LiGaSe2 in I-42d
functional: r2SCAN+D3(BJ)-ATM
calculated band gap: 2.76 eV
experimental value: band gap 3.4 eV (powder, optical band gap)

KAuICl in R3m
functional: DFT (LDA)
electron effective mass: 0.52 m_0

YAlAs2 in P3m1
functional: DFT-PBEsol
static dielectric constant: 13.1

Ca2IrPt3 in R-3m
functional: HISS
remark: without LO-TO splitting
highest optical phonon frequency at Γ: 225 cm⁻¹

W3Zn2CdIn6 in Fmmm
functional: PET-OMAD-S (machine-learned potential)
remark: without LO-TO splitting
highest optical phonon frequency at Γ: 217 cm⁻¹

CsRb2TaTe4 in I-42m
functional: DFT-PBEsol
electron effective mass: 0.75 m_0

InGa3N4 in R3m
functional: hybrid DFT (HSE06)
cell volume per atom: 12.4 Å^3/atom

Mg2CdZnSe4 in I-42m
functional: hybrid DFT (HSE06)
formation enthalpy: -1.11 eV atom⁻¹

BaSrHf2O6 in R3, at 2.5 GPa
functional: HSE06+BSE
refractive index n at 589 nm with electron-hole interaction: 2.038

HfGeO4 (hafnium germanate) in I41/amd
functional: DFT (r2SCAN)
bulk modulus K: 226 GPa
experimental value: HfGeO4 (I41/a): bulk modulus 242 GPa

HfZrRh2Sb2 in R3m
functional: HSEsol
calculated band gap: 1.51 eV

Ga4AlAs2Bi3 in Imm2
functional: TASK
calculated band gap: 0.00 eV